First-principles data

compound; symmetry; case; functional; remark; result; experiment
ZrO2; P42/nmc; (100) surface, 3.6 Å film; HSE06@PBE; -; EA 2.0 eV; ZrO2 (phase not stated): electron affinity = 2.07 eV
trigonal Al5 As2 Ga1 N4; P3m1, No. 156; neutral aluminum-site vacancy (V_{Al}) (site 4 of 5), 36-atom cell, from the pure elements; PBE; -; defect formation enthalpy ΔHf 2.0 eV; -
α-SnO; P4/nmm, No. 129; isolated sheet, 2 layers; PBE+D3(BJ); -; "average nearest-neighbor distance 2.243 Å; height difference Δz between the highest and lowest atoms 7.161 Å; mean interlayer distance 4.811 Å"; -
rhombohedral Al3 Ga1 In4 Se12; R3, No. 146; neutral indium-site vacancy (V_{In}) (site 3 of 4), 40-atom cell; PBE; doubtful: the moment doesn't fit the electron count, so bands are partly filled on this k-mesh; "total magnetic moment per cell 1.296 Bohr magnetons; maximum spin magnetic moment on a single atom 0.131 Bohr magnetons"; -
zinc-blende GaP; -; (110) facet, 7.7 Å film; PBE+D3(BJ); -; VBM depth below vacuum 5.4 eV; ionisation energy = 6.01 eV ((110) face)
AgAuTe; Cmcm; (100) surface, 4.4 Å film; PBEsol; -; VBM depth below vacuum 5.4 eV; -
cubic Cu1 Hf1; Pm3̄m, No. 221; (110) facet, 9.0 Å film; PET-MAD-S 1.6 (machine-learned potential); -; specific surface energy 1.9 J m⁻²; -
zinc-blende BP; F4̄3m, No. 216; (110) facet, 9.6 Å film; WC; -; calculated Eg 0.4 eV; bulk BP (adamantine, F-43m): band gap = 2.0 eV (300 K)